Crystal & Space group & Case & Theory & Remark & Result & observed \\
\hline
La2O2(SO4) (lanthanum oxysulfate) & C2/c & - & rev-vdW-DF2 & - & volume 13.7 Å³ per atom & - \\
scheelite-type BaMoO4 & I41/a & on the r2SCAN structure & HISS & - & computed band gap 6.31 eV & optical gap = 4.5 eV (scheelite, powder, ball-milled 5 h at 500 rpm, crystallite size 24 nm, UV-Vis absorption) \\
bcc vanadium & - & - & PBE0 & - & net magnetic moment 0.72 μB per atom & - \\
A15 V3Sn & - & - & r²SCANh & - & computed least direct gap 0.44 eV & - \\
Sc2Al & P63/mmc & - & r²SCAN+D3 & - & volume 20.9 Å³ per atom & - \\
NaYbS2 & R-3m & - & GGA-PBEsol & in its own antiferromagnetic order & net magnetic moment 0.00 μB per atom & saturation moment per atom = 0.4 μB (in a saturating field, in the basal plane, high-field magnetization) \\
EuMg2Sb2 & P-3m1 & - & LAK & - & spin moment of Eu 6.96 μB & - \\
roquesite (copper indium sulfide) & - & - & HSE & - & computed least direct gap 1.29 eV & band gap = 1.55 eV (chalcopyrite, single crystal, 4.2 K, photoluminescence) \\
Dy4GaSbS9 & Aea2 & on the r2SCAN structure & G0W0@r²SCAN & 4f levels left out & computed band gap 3.49 eV & band gap = 2.58 eV (orthorhombic) \\
defect chalcopyrite HgGa2S4 & I-4 & on the r2SCAN structure & GLLB-SC & - & computed least direct gap 2.93 eV & smallest direct gap = 2.84 eV (thiogallate, 300 K, optical) \\
CsErZnTe3 & Cmcm & - & r²SCAN & - & volume 36.4 Å³ per atom & volume = 35.01 Å³/atom (153 K, diffraction) \\
CsTa3O6(SeO3)2 & P-3m1 & - & B3LYP & - & computed band gap 4.44 eV & - \\
AlTi4N3 & P63/mmc & - & vdW-DF2 & - & formation energy -1.42 eV per atom & - \\
A15 V3Ir & Pm-3n & - & LAK & - & longitudinal speed of sound 6.42 km/s; transverse speed of sound 3.62 km/s; Debye temperature 497 K & Debye temperature = 445 K (calorimetric, specific heat) \\
Bi3(TeO6)(BO3) & P63 & - & rev-vdW-DF2 & - & formation energy -1.56 eV per atom & - \\
rhombohedral cesium germanium bromide & - & - & optB88-vdW & - & volume 35.1 Å³ per atom & - \\